orthorhombic AuPd3 intermetallic [Cmmm], at 4.5 GPa / MACE-MPA-0 (machine-learned potential) / volume: 16 Å³ per atom
TiNb3CN3 [P3m1], -1.2% uniaxial strain along [11-20] / DFT (PBEsol) / volume: 10 Å³ per atom
hexagonal InAl11O17 (indium aluminum oxide) [P63/mmc], -1% biaxial strain in the (10-10) plane / PET-OMat-S (machine-learned potential) / volume: 11 Å³ per atom
orthorhombic Nb4Mn3Fe intermetallic [Pmmm], -1.6% biaxial strain in the (010) plane / PET-OMat-S (machine-learned potential) / volume: 14 Å³ per atom
RbNaCdTe2 [C2] / MACE-MPA-0 (machine-learned potential) / volume: 37 Å³ per atom
MgHg3Se3Te [Amm2] / MACE-MPA-0+D3(BJ) (machine-learned potential) / volume: 30 Å³ per atom
orthorhombic EuZnIn intermetallic [Imm2], +1.6% biaxial strain in the (001) plane / HSE06 hybrid DFT / volume: 27 Å³ per atom
rhombohedral Ga [R-3m], -1.5% biaxial strain in the (0001) plane / DFT (PBEsol) / volume: 21 Å³ per atom [lab value: unstrained Ga (Cmcm): volume 18.63 Å³/atom (220 K, diffraction)]
hexagonal TiO2 (titanium oxide) [P63/mmc] / GFN1-xTB (tight binding) / volume: 21 Å³ per atom [lab value: TiO2 (P42/mnm): volume 10.41 Å³/atom (diffraction)]
tetragonal URh2Si2 (uranium rhodium silicide) [I4/mmm] / SevenNet-l3i5 (machine-learned potential) / volume: 16 Å³ per atom [lab value: volume 16.10 Å³/atom (diffraction)]
MnCoAl [I4mm] / r2SCAN meta-GGA (remark: doubtful: it relaxed to a cell whose proportions differ from the given one's by over 8%) / volume: 13 Å³ per atom
orthorhombic Y2FeC (yttrium iron carbide) [Immm], spins alternating (001) planes / DFT (PBEsol) / volume: 20 Å³ per atom
HgGaCl4 [P-1], at 1 GPa / HSE06+D3 / volume: 27 Å³ per atom
cadmium dolomite (MgCdC2O6), -1.5% uniaxial strain along [11-20] / MACE-MPA-0 (machine-learned potential) / volume: 11 Å³ per atom [lab value: unstrained MgCdC2O6 (R-3): volume 10.30 Å³/atom (diffraction)]
CsGaSe2 [Immm], at 8 GPa / r2SCAN meta-GGA / volume: 26 Å³ per atom
chalcopyrite CuBSe2, -1.5% biaxial strain in the (001) plane / PET-MAD-S 1.6+D3(BJ) (machine-learned potential) / volume: 16 Å³ per atom